First-principles data

Li<sub>2</sub>Mo<sub>2</sub>O<sub>5</sub>(SeO<sub>3</sub>)<sub>2</sub> [#31] by vdW-DF-cx -> heat of formation -1.67 eV/atom
alpha-TiPt by revPBE+D3 -> spin moment per Ti atom 0.00 μ_B
BiO(IO<sub>3</sub>) [#29] by PBEsol -> a-axis length 5.598 angstrom, length of lattice vector b 11.023 angstrom, length of lattice vector c 5.686 angstrom [experiment: a = 5.658, b = 11.039, c = 5.748 Å (296 K, diffraction, on the paper's own axes)]
chalcopyrite CuFeS<sub>2</sub> by PBE -> spin moment per Fe atom 2.94 μ_B [experiment: ordered moment 3.85 μB (for Fe)]
AgBiP<sub>2</sub>S<sub>6</sub> [#2] by BLYP (remark: it relaxed far from the starting structure) -> calculated minimum direct band gap 1.28 eV [experiment: band gap 1.7 eV (powder, 295 K, diffuse reflectance)]
Mn2O3 [Pbca] by PBE0 -> spin moment per Mn atom 3.36 μ_B [experiment: ordered moment 3.3 μB (for Mn, 2 K, neutron powder diffraction)]
fayalite (Fe<sub>2</sub>SiO<sub>4</sub>) by r2SCANh -> spin moment per Fe atom 3.47 μ_B [experiment: ordered moment 4.4 μB (single crystal, for Fe, single-crystal neutron diffraction)]
CoGa<sub>3</sub> [#136] by r2SCAN+rVV10 -> E<sub>coh</sub> 3.72 eV/atom